DFT results

[CHGNet 0.3.0 (machine-learned potential)] t-zirconium oxide, -3.6% biaxial strain parallel to (001): volume = 11.2 Å³/atom; vs lab value: unstrained ZrO2 (P42/nmc): volume = 11.16 Å³/atom (diffraction)
[LDA] Zr₂InC MAX phase: volume = 17.4 Å³/atom
[r2SCAN] Cd5HgTe6 (C2/m): volume = 29.5 Å³/atom
[PBEsol] cubic Ge₅C₃ (P-43m): volume = 14.4 Å³/atom
[PET-OMAD-S (machine-learned potential)] Cs2SnBr2I4 (Imm2), +0.8% uniaxial strain along [001]: volume = 40.8 Å³/atom
[MACE-MPA-0 (machine-learned potential)] tetragonal SrCu₂O₂ (I4₁/amd): volume = 15.1 Å³/atom
[PBE] monoclinic KLaPdO₃ (C2/m), +0.8% biaxial strain parallel to (010): volume = 16.8 Å³/atom; vs lab value: unstrained KLaPdO3 (C2/m): volume = 15.97 Å³/atom (294 K, diffraction)
[GFN1-xTB (tight binding)] monoclinic WMoS₄ (Pm), -1% biaxial strain parallel to (001): volume = 16.9 Å³/atom
[PBEsol] rhombohedral Fe₆CuSn₄ (R-3m): volume = 14.9 Å³/atom
[MACE-MPA-0 (machine-learned potential)] orthorhombic titanium orthosilicate (Cmmm), at a pressure of 5 GPa: volume = 9.1 Å³/atom
[PET-OMat-S (machine-learned potential)] monoclinic Hf₅NbN₆ (C2/m): volume = 11.6 Å³/atom
[PET-OMat-S (machine-learned potential)] orthorhombic HfTaNb₂N₄ (Pmm2): volume = 11.0 Å³/atom
[PET-OMat-S (machine-learned potential)] Ge (Ia-3), +3% biaxial strain in the (110) plane: volume = 22.8 Å³/atom; vs lab value: unstrained Ge (Fd-3m): volume = 22.64 Å³/atom (298 K, diffraction)
[r2SCAN] hexagonal K₅NaSe₃ (P-62m): volume = 36.4 Å³/atom
[GFN1-xTB (tight binding)] monoclinic Zr₂SnPtS₈ (C2/m), +1.2% biaxial strain parallel to (100): volume = 20.4 Å³/atom
[PBE+D3(BJ)] triclinic YTaBr₇Cl (P1), -1.2% biaxial strain parallel to (100): volume = 32.0 Å³/atom